Relaxed structures from a DFT study of C on O's site in In2O3 (Ia-3)

They can include metastable forms and reference structures, such as a clean host or a free molecule. Learned potentials proposed many of the starting structures, and made any amorphous part.

A periodic cell (CIn32O47, charge +6), relaxed in HSE06 with forces of up to 0.67 eV/Å left:
80
Lattice="0 0 -10.1568 0 10.1568 0 10.1568 0 0" pbc="T T T"
In 7.541 2.188 -10.126
In 5.024 5.083 -10.138
In 10.133 5.081 -10.129
In 7.541 7.24 -10.119
In 2.557 7.904 -10.125
In -0.001 10.075 -10.104
O 3.631 1.328 -9.228
O 6.471 3.723 -9.198
O 1.402 6.395 -9.187
O 8.729 8.729 -9.2
O 0.96 3.636 -8.887
O 6.368 0.947 -8.768
O 6.016 6.478 -8.802
O 4.079 8.709 -8.822
O 3.708 4.093 -8.744
O 8.793 5.987 -8.696
O 1.301 9.167 -8.667
O 9.092 1.336 -8.634
In 5.038 2.535 -8.027
In 10.134 7.553 -8.025
In 7.786 9.96 -7.789
In 7.227 5.033 -7.655
In 2.217 5.101 -7.665
In 2.94 10.149 -7.691
In 0.042 2.604 -7.377
In 5.009 7.57 -7.304
O 1.406 1.067 -6.582
O 4.167 1.381 -6.47
O 5.933 3.677 -6.471
O 3.706 6.046 -6.499
O 6.356 9.122 -6.511
O 8.753 3.959 -6.4
O 0.949 6.596 -6.426
O 9.066 8.766 -6.383
O 1.386 3.759 -6.076
O 6.486 6.341 -6.08
O 3.571 8.832 -6.006
In 0.437 9.795 -5.526
O 9.11 1.384 -5.267
In 2.71 2.304 -5.248
In 7.325 2.902 -5.16
In 10.144 5.174 -5.227
In 7.537 7.826 -5.17
In 5.055 5.117 -5.076
In 2.579 7.22 -5.069
In 5.036 10.113 -5.081
C 9.752 1.974 -4.341
O 6.413 1.328 -4.124
O 3.714 3.747 -4.119
O 8.792 6.449 -4.056
O 1.287 8.75 -4.013
O 0.667 1.458 -3.873
O 9.311 3.051 -3.835
O 3.547 0.979 -3.721
O 6.503 4.122 -3.657
O 1.371 5.92 -3.722
O 4.136 6.544 -3.735
O 6.322 8.749 -3.706
In 5.014 2.535 -2.865
In 0.188 7.344 -2.732
In 2.914 5.056 -2.525
In 2.238 10.057 -2.472
In 7.133 0.071 -2.418
In 7.836 5.155 -2.449
In 5.089 7.609 -2.179
In 0.013 2.532 -1.824
O 8.802 0.875 -1.405
O 4.088 3.655 -1.354
O 1.322 4.112 -1.411
O 6.356 6.074 -1.377
O 3.767 9.143 -1.441
O 5.987 1.455 -1.332
O 9.134 6.453 -1.308
O 0.979 8.669 -1.316
O 1.429 1.256 -0.989
O 8.657 3.723 -1.018
O 3.625 6.402 -0.989
O 6.481 8.821 -0.936
In 2.576 2.882 -0.015
In 5.027 10.136 -0.006

A periodic cell (CIn32O47, charge +6), relaxed in DD-RSH-CAM with forces of up to 0.51 eV/Å left:
80
Lattice="0 0 -10.1568 0 10.1568 0 10.1568 0 0" pbc="T T T"
In 5.018 10.134 -10.154
In 7.53 2.19 -10.119
In 5.024 5.082 -10.138
In 10.133 5.08 -10.125
In 7.541 7.244 -10.119
In 2.555 7.901 -10.127
In 10.151 10.064 -10.113
O 3.635 1.332 -9.223
O 6.462 3.719 -9.187
O 1.4 6.396 -9.186
O 8.733 8.723 -9.196
O 0.968 3.648 -8.878
O 6.372 0.944 -8.775
O 3.71 4.089 -8.754
O 6.019 6.472 -8.803
O 4.069 8.712 -8.817
O 8.789 5.992 -8.704
O 1.3 9.162 -8.683
O 9.098 1.334 -8.626
In 5.04 2.537 -8.022
In 10.14 7.55 -8.028
In 7.791 9.96 -7.796
In 7.228 5.035 -7.654
In 2.224 5.102 -7.672
In 2.931 10.148 -7.694
In 0.054 2.603 -7.377
In 5.011 7.571 -7.311
O 1.407 1.056 -6.568
O 4.159 1.378 -6.48
O 5.954 3.674 -6.464
O 3.709 6.048 -6.502
O 6.36 9.117 -6.519
O 8.765 3.961 -6.395
O 0.959 6.588 -6.435
O 9.066 8.78 -6.378
O 1.394 3.756 -6.081
O 6.476 6.348 -6.086
O 3.584 8.829 -6.013
In 0.431 9.801 -5.514
O 9.113 1.399 -5.257
In 2.721 2.302 -5.254
In 0.006 5.174 -5.233
In 7.531 7.828 -5.177
In 7.341 2.918 -5.141
In 5.059 5.113 -5.082
In 2.59 7.22 -5.075
In 5.04 10.121 -5.098
C 9.766 1.977 -4.343
O 6.389 1.348 -4.12
O 3.725 3.742 -4.126
O 8.803 6.448 -4.066
O 1.29 8.745 -4.022
O 0.654 1.438 -3.874
O 9.329 3.049 -3.824
O 3.535 0.975 -3.727
O 6.51 4.135 -3.655
O 1.386 5.93 -3.727
O 4.136 6.53 -3.732
O 6.322 8.758 -3.71
In 5.007 2.543 -2.866
In 0.194 7.335 -2.741
In 2.912 5.052 -2.524
In 2.242 10.05 -2.469
In 7.098 0.077 -2.408
In 7.834 5.165 -2.439
In 5.082 7.604 -2.176
In 10.15 2.529 -1.813
O 8.777 0.88 -1.385
O 4.08 3.663 -1.359
O 1.317 4.1 -1.401
O 6.36 6.081 -1.368
O 3.762 9.138 -1.433
O 5.971 1.455 -1.329
O 9.142 6.445 -1.314
O 0.984 8.663 -1.324
O 1.411 1.258 -1
O 8.656 3.724 -1.007
O 3.628 6.402 -0.99
O 6.461 8.819 -0.935
In 2.575 2.879 -0.015

A periodic cell (CIn32O47, charge +6), relaxed in r2SCAN with forces of up to 1.23 eV/Å left:
80
Lattice="0 0 -10.1568 0 10.1568 0 10.1568 0 0" pbc="T T T"
In 7.548 2.189 -10.132
In 5.022 5.086 -10.134
In 10.13 5.083 -10.133
In 7.542 7.239 -10.115
In 2.558 7.911 -10.12
In 0.003 10.086 -10.096
O 3.628 1.326 -9.235
O 6.474 3.726 -9.205
O 1.401 6.399 -9.19
O 8.725 8.739 -9.203
O 0.959 3.635 -8.896
O 6.364 0.952 -8.762
O 6.012 6.484 -8.799
O 4.091 8.709 -8.822
O 3.705 4.098 -8.735
O 8.793 5.984 -8.69
O 1.303 9.175 -8.652
O 9.091 1.339 -8.644
In 5.033 2.535 -8.029
In 10.126 7.559 -8.021
In 7.779 9.968 -7.776
In 7.225 5.03 -7.655
In 2.208 5.106 -7.66
In 2.948 10.153 -7.687
In 0.037 2.603 -7.381
In 5.006 7.569 -7.296
O 1.411 1.081 -6.594
O 4.177 1.379 -6.461
O 5.918 3.676 -6.474
O 3.704 6.039 -6.496
O 6.348 9.126 -6.5
O 8.745 3.954 -6.407
O 0.941 6.604 -6.419
O 9.063 8.763 -6.387
O 1.377 3.764 -6.068
O 6.49 6.336 -6.076
O 3.556 8.831 -6.001
In 0.456 9.786 -5.54
O 9.112 1.373 -5.284
In 2.706 2.311 -5.246
In 7.32 2.878 -5.179
In 10.127 5.168 -5.219
In 7.543 7.827 -5.164
In 5.056 5.114 -5.071
In 2.569 7.214 -5.061
In 5.029 10.101 -5.063
C 9.755 1.971 -4.357
O 6.43 1.31 -4.123
O 3.707 3.751 -4.114
O 8.784 6.447 -4.052
O 1.292 8.746 -4.005
O 0.679 1.451 -3.885
O 9.311 3.051 -3.852
O 3.552 0.983 -3.717
O 6.499 4.108 -3.663
O 1.36 5.911 -3.718
O 4.138 6.549 -3.734
O 6.31 8.735 -3.702
In 5.022 2.53 -2.862
In 0.18 7.354 -2.724
In 2.915 5.061 -2.524
In 7.834 5.147 -2.458
In 2.233 10.063 -2.477
In 7.158 0.06 -2.426
In 5.092 7.609 -2.176
In 0.026 2.535 -1.839
O 8.821 0.876 -1.42
O 4.096 3.653 -1.35
O 1.324 4.124 -1.421
O 6.352 6.065 -1.38
O 3.77 9.147 -1.445
O 5.997 1.452 -1.333
O 9.127 6.459 -1.303
O 0.973 8.678 -1.305
O 1.442 1.258 -0.984
O 8.657 3.726 -1.024
O 3.62 6.405 -0.985
O 6.495 8.821 -0.933
In 2.578 2.884 -0.018
In 5.034 10.138 -0.011

A periodic cell (CIn32O47, charge +5, net moment 1 μB), relaxed in DD-RSH-CAM with forces of up to 0.15 eV/Å left:
80
Lattice="0 0 -10.1568 0 10.1568 0 10.1568 0 0" pbc="T T T"
In 5.085 0.039 -10.12
In 7.553 2.315 -10.06
In 2.661 3.018 -10.068
In 0.004 5.08 -10.096
In 5.134 5.119 -10.138
In 7.611 7.3 -10.122
In 2.746 7.838 -9.955
In 10.098 10.122 -9.84
O 3.581 1.337 -9.269
O 1.435 6.423 -9.166
O 6.494 3.803 -9.143
O 8.7 8.815 -9.062
O 9.142 1.481 -8.836
O 0.998 3.662 -8.804
O 6.068 6.533 -8.812
O 4.167 8.786 -8.762
O 1.39 9.136 -8.763
O 6.405 1.029 -8.724
O 3.782 4.146 -8.695
O 8.818 6.06 -8.742
In 5.11 2.597 -7.956
In 10.13 7.549 -7.91
In 2.92 0.001 -7.606
In 7.877 0.037 -7.56
In 2.217 5.088 -7.597
In 7.287 5.091 -7.608
In 0.004 2.59 -7.254
In 5.08 7.592 -7.267
O 4.178 1.402 -6.513
O 8.827 4.112 -6.495
O 3.749 6.048 -6.492
O 6.413 9.159 -6.498
O 1.417 1.002 -6.395
O 6.072 3.654 -6.403
O 0.985 6.49 -6.41
O 9.144 8.699 -6.332
O 6.481 6.383 -6.082
O 8.787 1.329 -6.045
O 1.443 3.733 -6.05
O 3.664 8.823 -6.023
In 2.77 2.33 -5.279
In 7.538 7.872 -5.166
In 0.061 10.088 -5.239
In 5.111 0.001 -5.139
In 7.609 2.89 -5.101
In 0.008 5.098 -5.124
In 5.113 5.082 -5.08
In 2.595 7.212 -5.107
O 6.452 1.349 -4.102
O 3.729 3.749 -4.102
O 8.743 6.537 -4.096
O 1.382 8.71 -4.134
O 3.668 1.036 -3.768
O 9.191 3.744 -3.782
O 6.472 4.127 -3.664
O 4.134 6.507 -3.719
O 6.153 8.722 -3.75
O 1.382 5.975 -3.648
O 9.073 9.524 -3.251
O 0.544 0.947 -3.16
In 5.137 2.616 -2.871
In 0.062 7.451 -2.916
In 2.444 9.912 -2.794
In 7.933 5.148 -2.552
In 7.088 0.016 -2.535
In 2.951 5.066 -2.537
C 9.874 0.101 -2.419
In 10.096 2.82 -2.234
In 5.126 7.568 -2.191
O 0.519 9.415 -1.651
O 9.11 0.867 -1.583
O 1.414 3.965 -1.379
O 6.485 6.101 -1.394
O 3.631 9.102 -1.365
O 6.158 1.468 -1.318
O 4.169 3.693 -1.333
O 9.282 6.511 -1.324
O 8.71 3.73 -0.968
O 3.705 6.4 -0.956
O 6.448 8.853 -0.964
